SrCo2B2 [I4/mmm, #139] | r2SCAN, with independent particles | extinction coefficient κ of the film at a wavelength of 193 nm: 1.33 | n_film(193 nm): 1.78 | thickness for OD 3 at 193 nm: 81 nm
Na2Al2O(BO3)2 [P-31c, #163] | HSE06 | magnetization M: 0.00 μ_B/atom
LaPtIn [P-62m, #189] | PBEsol | computed E_gap: 0.00 eV; vs experimental value: band gap 0 eV (a metal, no gap)
LaPd5 [P6/mmm, #191], wavelength: 633, thickness: 10 | PBEsol, from the optical spectrum | Drude plasma frequency: 4.09 eV
LaSiO3F [P-62c] | HSE06 with spin-orbit coupling | difference between the direct and fundamental band gaps (HSE06+SOC): 0.10 eV | SOC-induced band gap narrowing (HSE06): 0.00 eV
Fe2Ni9Sb [P4/mmm, #123] | r2SCAN (remark: the magnetic order is undecided) | magnetization M: 0.00 μ_B/atom
K3GaF6 [Fm-3m, #225] | HSE06 | computed E_gap: 8.41 eV
Sc2Si [Pnma, #62] | r2SCAN+rVV10 | highest magnetic moment on any atom: 0.49 μ_B | saturation magnetic polarisation J_s: 0.35 T | abs((N_↑ − N_↓)/(N_↑ + N_↓)) at E_F: 15 % | lowest energy among non-FM spin configurations, referenced to FM: 26 meV per magnetic atom
Ti8C2N3 [C2/m] | r2SCAN | intrinsic London penetration depth from r²SCAN, with any correction for spin-orbit coupling: 79 nm | clean-limit coherence length (r2SCAN, with any SOC correction): 1171 nm | λ⟨ω²⟩ (r2SCAN, with any SOC correction): 626 meV² | ω_ln: 33.5 meV
AuTl3Bi [P4_2/mnm, #136] | r2SCAN | E_f: -0.03 eV atom⁻¹
Cs2P2S6 [Immm, #71] | an independent-particle absorption spectrum (r2SCAN, shifted to HSE06's gap) | computed blueshift of the optical absorption onset from the electronic band gap: 0.23 eV | double refraction for 589 nm light: 0.230 | index of refraction n for 589 nm light: 2.12
KZnScTe3 [Cmcm] | r2SCAN | average volume per atom: 31.4 Å^3/atom
gamma-CuTi-type TiAg | r2SCAN | modulus of rigidity (G): 47 GPa | elastic modulus (E): 124 GPa
GdPdSi3 [I4mm, #107] | r2SCAN+rVV10 | bulk modulus B: 121 GPa
NiUO4 [Imma, #74] | r2SCAN+U | computed smallest direct gap: 1.81 eV
NaInNb(PO4)3 [R-3] | r2SCAN | average volume per atom: 13.7 Å^3/atom